{"formula": "ordered Ge0.5Sn0.5N", "sg": "R-3m, rhombohedral", "xc": "SevenNet-l3i5 (machine-learned potential)", "V/N [Å³/atom]": 12.9}
{"formula": "HgZn", "sg": "R-3m", "xc": "LDA", "remark": "doubtful: it relaxed to a cell whose proportions differ from the given one's by over 8%", "V/N [Å³/atom]": 18.4}
{"formula": "Zr2WTa4C7", "sg": "Cm, monoclinic", "xc": "PET-MAD-S 1.6 (machine-learned potential)", "V/N [Å³/atom]": 11.5}
{"formula": "MoWLa2N6", "sg": "Pmm2, orthorhombic", "case": "+2.4% [010] uniaxial strain", "xc": "PBE", "V/N [Å³/atom]": 13.8}
{"formula": "CsRbCu2Hf2N4", "sg": "I-42m", "case": "+1% biaxial strain in the (001) plane", "xc": "PET-OMAD-S (machine-learned potential)", "V/N [Å³/atom]": 18.7}
{"formula": "Rb3TaNb2O9", "sg": "Cm", "xc": "SevenNet-0 (machine-learned potential)", "V/N [Å³/atom]": 14.1}
{"formula": "Mg5Zn3S8", "sg": "R3m", "xc": "PBEsol", "V/N [Å³/atom]": 16.8}
{"formula": "TiNbN2", "sg": "P2/m", "xc": "LDA", "V/N [Å³/atom]": 9.7}
{"formula": "InGa2Al3N6", "sg": "Pm", "xc": "MACE-MPA-0 (machine-learned potential)", "V/N [Å³/atom]": 11.8}
{"formula": "rhombohedral indium(III) oxide", "xc": "PBEsol", "V/N [Å³/atom]": 12.7, "observed": "volume 12.61 Å³/atom (diffraction)"}
{"formula": "Ge2Si", "sg": "C2/m, monoclinic", "case": "biaxially strained by -0.5% in the (001) plane", "xc": "PET-MAD-S 1.6 (machine-learned potential)", "V/N [Å³/atom]": 21.7}
{"formula": "Ta2Al3C4", "sg": "P63/mmc", "case": "+2% uniaxial strain along [1-100]", "xc": "PET-MAD-S 1.6 (machine-learned potential)", "V/N [Å³/atom]": 11.2}
{"formula": "InCuAgPt", "sg": "Pmmm, orthorhombic", "xc": "AM05", "V/N [Å³/atom]": 15.7}
{"formula": "PtRuGeSi", "sg": "Pmc21", "xc": "PBEsol", "V/N [Å³/atom]": 14.6}
{"formula": "TaNbN2", "sg": "Imm2", "case": "+2.4% biaxial strain in the (001) plane", "xc": "PET-OMat-S (machine-learned potential)", "V/N [Å³/atom]": 11.4}
{"formula": "ordered In0.5Ga0.5N", "sg": "P3m1, trigonal", "case": "-4.5% [1-100] uniaxial strain", "xc": "PBE", "V/N [Å³/atom]": 13.6}